Simulation summary

HfCuGe2 in P4/nmm, (100)-oriented surface, 3.8 Å thick film | LDA | density of states within about 0.2 eV of the Fermi level 0.465 states/eV per atom
Y3GaS6 in Cmc21, Pb_Ga defect, site fraction 1/4 | LDA | net spin moment of the cell 0.999 μB | largest spin moment on one atom 0.272 μB
Sc3Pt2Al in Immm, (100)-oriented surface, 7.1 Å thick film | HISS+SOC | density of states within about 0.2 eV of the Fermi level 0.472 states/eV per atom
Cs2LiYI6 in Fm-3m, Y_Li^0 defect, calculated in a cell of 40 atoms | mTASK | net spin moment of the cell 2 μB | largest spin moment on one atom 0.701 μB
Sr2B2S5 in P1 | HISS | theoretical widest gap near the Fermi level 4.203 eV | theoretical gap between filled and empty levels 4.203 eV
Ta3NbV2C6 in P4mm | r²SCAN+SOC | density of states within about 0.4 eV of the Fermi level 0.439 states/eV per atom
HfSn3O8 in P2, V_O^0 defect (site 1 of 4), calculated in a cell of 24 atoms | r2SCAN | mean outward shift of the defect site's first shell of neighbours -0.030 Å | largest shift of a host atom 0.445 Å
Ru in R-3m | PBEsol | volume 13.4 Å³ per atom; vs experiment: Ru (P63/mmc): volume = 13.57 Å³/atom (diffraction)
CaCu3Si3GeO12 in R-3 | r2SCAN (remark: doubtful) | electron effective mass 5.99 electron masses
CaLaPt2Ni6B2 in P6/mmm, Ni_B^0 defect, 36-atom supercell, elemental reference states | HSE06 (remark: doubtful: it includes the strain energy of another functional's geometry) | formation energy 3.66 eV
Sc2Pd3Al in P-3m1, (10-10)-oriented surface, 11.7 Å thick film | r2SCAN | surface energy 1.53 J/m²
YGeS in I4/mmm | HSE06 (remark: doubtful: it includes the strain energy of another functional's geometry) | formation energy -1.48 eV per atom
Mo3ReS5Se3 in Cm, V_S^0 defect (site 1 of 5), 24-atom supercell, elemental reference states | rVV10 | formation energy 3.20 eV
InAl4PSb4 in I-4, (100)-oriented surface, 4.8 Å thick film | HSE12 (remark: doubtful) | electron affinity 4.99 eV
MgYGe in I4/mmm, (001)-oriented surface, 22.7 Å thick film | r2SCAN | surface energy 0.93 J/m²
MgHfPt2Bi2 in Fdd2, Zr substituting for Hf, 1 in 4 | LDA (remark: doubtful: it includes the strain energy of another functional's geometry) | substitution energy -0.23 eV